[SCAN] HgCuSe2 in P3m1: density of electronic states g(E) within roughly 0.2 eV on either side of the Fermi level = 0.584 states/eV per atom
[PBEsol] In2Se in C2/m, on the lattice of In2Te: density of electronic states g(E) within roughly 0.2 eV on either side of the Fermi level = 0.218 states/eV per atom
[optB86b-vdW] Pd4Mo in R-3m, No. 166: density of electronic states g(E) within roughly 0.2 eV on either side of the Fermi level = 0.759 states/eV per atom
[r2SCAN+SOC] MoNi5 in Cmmm, No. 65: density of electronic states g(E) within roughly 0.2 eV on either side of the Fermi level = 0.876 states/eV per atom
[PBEsol] AuSbAs in P3m1, No. 156: density of electronic states g(E) within roughly 0.2 eV on either side of the Fermi level = 0.480 states/eV per atom, G_VRH = 33.30 GPa, Hill-averaged Young's modulus = 89.50 GPa, C11 = 134.0 GPa, C12 = 66.04 GPa, C13 = 83.62 GPa
[HISS] Zn2Cu in P4/nmm, No. 129, ε_biax = -2.4% in the (001) plane: density of electronic states g(E) within roughly 0.2 eV on either side of the Fermi level = 0.170 states/eV per atom, strain energy per atom = 2.173 meV per atom, mean in-plane stress σ∥ (positive = tensile) = -1.813 GPa
[AM05] Ta3B4 in Immm, No. 71: density of electronic states g(E) within roughly 0.2 eV on either side of the Fermi level = 0.262 states/eV per atom
[r2SCAN] PtSb2 in Fm-3m, No. 225: density of electronic states g(E) within roughly 0.2 eV on either side of the Fermi level = 0.308 states/eV per atom
[HLE17] L12 MnPt3: density of electronic states g(E) within roughly 0.2 eV on either side of the Fermi level = 0.857 states/eV per atom, mean Fermi velocity ⟨vF⟩ = 4.110 10⁵ m/s, spin polarization near EF = -11.64 %, maximum atom-resolved spin moment = 4.313 μ_B; vs experiment: ordered moment 3.6 μB (for Mn, 77 K, neutron diffraction with magnetization)
[optB88-vdW] Au3InSnBi in R3, No. 146, shear strain of +3.6% between the [11-20] and [1-100] directions: density of electronic states g(E) within roughly 0.2 eV on either side of the Fermi level = 0.409 states/eV per atom
[revTPSS] Mg5PdIn in P4/mmm, No. 123: density of electronic states g(E) within roughly 0.2 eV on either side of the Fermi level = 0.334 states/eV per atom
[WC] V6GaSb in Pm-3, No. 200: density of electronic states g(E) within roughly 0.2 eV on either side of the Fermi level = 1.629 states/eV per atom
[OFR2] Ta3Ni in P4/mmm: density of electronic states g(E) within roughly 0.2 eV on either side of the Fermi level = 1.001 states/eV per atom, mean Fermi velocity ⟨vF⟩ = 3.728 10⁵ m/s
[SOGGA] Ni2ZrGe2 in I4/mmm, No. 139: density of electronic states g(E) within roughly 0.2 eV on either side of the Fermi level = 0.638 states/eV per atom, orientationally averaged unscreened plasma frequency = 4.854 eV, bare in-plane plasma frequency ωp,ab = 4.281 eV, unscreened plasma frequency along c = 5.834 eV, product of resistivity and electron mean free path, averaged over directions = 10.55 10⁻¹⁶ Ω m², product of resistivity and electron mean free path in the ab plane = 12.60 10⁻¹⁶ Ω m²
[r2SCAN] CoBiS in Pmn21, No. 31, ε_biax = +0.75% in the (010) plane: density of electronic states g(E) within roughly 0.2 eV on either side of the Fermi level = 0.266 states/eV per atom, strain energy per atom = 1.183 meV per atom, mean in-plane stress σ∥ (positive = tensile) = 1.406 GPa
[PBEsol] MgCd3 in Pm-3m: density of electronic states g(E) within roughly 0.2 eV on either side of the Fermi level = 0.368 states/eV per atom, mean Fermi velocity ⟨vF⟩ = 12.45 10⁵ m/s, G_VRH = 12.27 GPa, Hill-averaged Young's modulus = 34.34 GPa, C11 = 80.49 GPa, C12 = 45.39 GPa; vs experiment: MgCd3 (P63/mmc): shear modulus 11 GPa (Voigt average from measured stiffnesses)
[WC] TaMo3 in Fm-3m, No. 225: density of electronic states g(E) within roughly 0.2 eV on either side of the Fermi level = 0.494 states/eV per atom, mean Fermi velocity ⟨vF⟩ = 6.860 10⁵ m/s
[optB86b-vdW] NiCu2In4 in R-3m, No. 166: density of electronic states g(E) within roughly 0.2 eV on either side of the Fermi level = 0.431 states/eV per atom
[PBEsol] BaZnSi in P63/mmc, No. 194: density of electronic states g(E) within roughly 0.2 eV on either side of the Fermi level = 0.344 states/eV per atom, orientationally averaged unscreened plasma frequency = 2.290 eV, bare in-plane plasma frequency ωp,ab = 2.607 eV, unscreened plasma frequency along c = 1.460 eV, product of resistivity and electron mean free path, averaged over directions = 41.92 10⁻¹⁶ Ω m², product of resistivity and electron mean free path in the ab plane = 33.57 10⁻¹⁶ Ω m²
[HSEsol] AuB in P4/nmm, No. 129: density of electronic states g(E) within roughly 0.2 eV on either side of the Fermi level = 0.258 states/eV per atom, mean Fermi velocity ⟨vF⟩ = 7.479 10⁵ m/s
[HSEsol] Pt8NiPd in P4/m, No. 83, ε_biax = -1.6% in the (001) plane: density of electronic states g(E) within roughly 0.2 eV on either side of the Fermi level = 0.532 states/eV per atom, spin polarization near EF = -29.62 %, maximum atom-resolved spin moment = 1.390 μ_B
[BLYP] CaZnPtGe2 in I-4m2, No. 119: density of electronic states g(E) within roughly 0.2 eV on either side of the Fermi level = 0.357 states/eV per atom
[HSEsol] Ca3ZnAl3In2 in P-62m, No. 189: density of electronic states g(E) within roughly 0.2 eV on either side of the Fermi level = 0.310 states/eV per atom
[HSE06] Ba2Zn4AlGaCd2 in Amm2: density of electronic states g(E) within roughly 0.2 eV on either side of the Fermi level = 0.379 states/eV per atom
[LAK] L10 CoPt in P4/mmm: density of electronic states g(E) within roughly 0.2 eV on either side of the Fermi level = 0.789 states/eV per atom, mean Fermi velocity ⟨vF⟩ = 4.461 10⁵ m/s, spin polarization near EF = -65.39 %, maximum atom-resolved spin moment = 2.288 μ_B; vs experiment: ordered moment 1.7 μB (for Co, on a powder)
[PBEsol] CuPt-type GaAs0.5Sb0.5, ε_biax = +1.5% in the (0001) plane: density of electronic states g(E) within roughly 0.2 eV on either side of the Fermi level = 0.039 states/eV per atom, strain energy per atom = 4.543 meV per atom, mean in-plane stress σ∥ (positive = tensile) = 1.829 GPa
[r2SCAN+D3(BJ)+SOC] MgZr3N4 in I4/mmm: density of electronic states g(E) within roughly 0.2 eV on either side of the Fermi level = 0.212 states/eV per atom
[PBEsol] Hf3Se in Cmcm, No. 63, constrained to the Ti3Se lattice: density of electronic states g(E) within roughly 0.2 eV on either side of the Fermi level = 0.427 states/eV per atom
[r2SCAN] MoIr5 in Cmmm, at 16 GPa: density of electronic states g(E) within roughly 0.2 eV on either side of the Fermi level = 0.652 states/eV per atom
[r2SCAN+SOC] Zr5Ir in Cmmm, on the lattice of Nb5Ir: density of electronic states g(E) within roughly 0.2 eV on either side of the Fermi level = 1.111 states/eV per atom
[HSE06] ordered Sc2P0.5As0.5Bi in P2/m, No. 10, P = 1.5 GPa: density of electronic states g(E) within roughly 0.2 eV on either side of the Fermi level = 0.153 states/eV per atom
[BEEF-vdW] MoCu3Al2 in P4/mmm, No. 123: density of electronic states g(E) within roughly 0.2 eV on either side of the Fermi level = 0.193 states/eV per atom, G_VRH = 70.80 GPa, Hill-averaged Young's modulus = 182.0 GPa, C11 = 226.2 GPa, C12 = 89.31 GPa, C13 = 122.5 GPa